Simulation summary

* rhombohedral CoPtO2 in R-3m: DFT (LDA) theoretical energy gap 0.0 eV; vs measured: band gap = 0 eV (delafossite 3R, metallic, no gap)
* tetragonal ordered PbHf0.5Ti0.5O3 in P4mm, neutral Hf interstitial, cell size N_atoms = 30: DFT-PBEsol (remark: doubtful) theoretical largest energy gap near the Fermi level 0.781 eV
* rutile VO2 in P42/mnm, W-on-vanadium substitution, 12.5% W doping: DFT (LDA) length of lattice vector a 4.571 angstrom, unit-cell parameter c 2.743 angstrom, average distance from the dopant site to its 6 nearest neighbors 1.927 angstrom, volume change per atom 2.370 %
* trigonal VTiZrN3 in P3m1, (11-20) face, 4.6 Å thick: DFT-r2SCAN work function φ 3.0 eV
* trigonal ZrHf2C3 in P-3m1, (10-10) face, 5.7 Å thick: DFT-PBE average nearest-neighbor distance 2.137 angstrom, z_max − z_min of the slab's atomic positions 4.338 angstrom, shortest interatomic distance 2.129 angstrom
* PtNiSi2, (010) film, about 12 Å thick (on the ordered crystal's own axes), with Co for the outermost Pt: DFT-PBE N(E) within ~0.2 eV of EF 0.468 states/eV per atom
* rutile GeO2 in P42/mnm, neutral O vacancy, under -2% of biaxial strain in the (001) plane, 24-atom cell, Ge-rich: PET-OMat-S (machine-learned potential) formation enthalpy 2.1 eV
* orthorhombic Ga2InSb3 in Imm2: PET-MAD-S 1.6 (machine-learned potential) (remark: without LO-TO splitting) highest phonon wavenumber at q = 0 (without LO–TO splitting) 213 cm^-1
* beta-tin-type InSb in I-4m2, (100) surface, 14.5 Å film: DFT-PBEsol average nearest-neighbor distance 2.982 angstrom, z_max − z_min of the slab's atomic positions 12.04 angstrom, shortest interatomic distance 2.947 angstrom
* ZrO2 in Pca21, Nb substituting for Zr, 12.5% Nb: DFT-PBEsol net spin magnetisation per cell 1 μ_B
* D022 Ga3Ta, (100) face, 7.7 Å thick: PET-MAD-S 1.6 (machine-learned potential) specific surface energy 1.7 J m-2
* Si8Ge3C3Sn2 in P3m1: MACE-MPA-0 (machine-learned potential) (remark: doubtful: it relaxed to a cell whose proportions differ from the given one's by over 8%) elastic stiffness constant C44 18.59 GPa, frequency of the highest optical mode at Γ in the computed cell 634.0 cm^-1, formation energy referenced to the P3m1 phases of Si4Ge3Sn and Si4C3Sn 71.47 meV atom⁻¹
* tetragonal KCsHCl in P4mm, neutral H vacancy, cell size N_atoms = 32: PBEsol+D3(BJ) theoretical largest energy gap near the Fermi level 2.199 eV, theoretical energy separation between the highest filled and lowest empty states 0.215 eV
* orthorhombic ordered ZnS0.5Se0.5 in C222, neutral Zn vacancy, +0.75% biaxial strain in the (110) plane (cubic {100}), 32-atom supercell, referenced to the pure elements: PBE+D3(BJ) (remark: doubtful: it includes the strain energy of another functional's geometry) formation enthalpy 3.5 eV
* hexagonal ordered W0.5Mo0.5S2 in P-6m2, Bi-on-W substitution, 1/4 substitution: r²SCAN+rVV10 (remark: doubtful: it includes the strain energy of another functional's geometry) ΔE_sub 6.5 eV
* monoclinic ordered Ge0.5Si0.5O2 in C2: mBJ theoretical largest energy gap near the Fermi level 6.186 eV, theoretical energy separation between the highest filled and lowest empty states 6.186 eV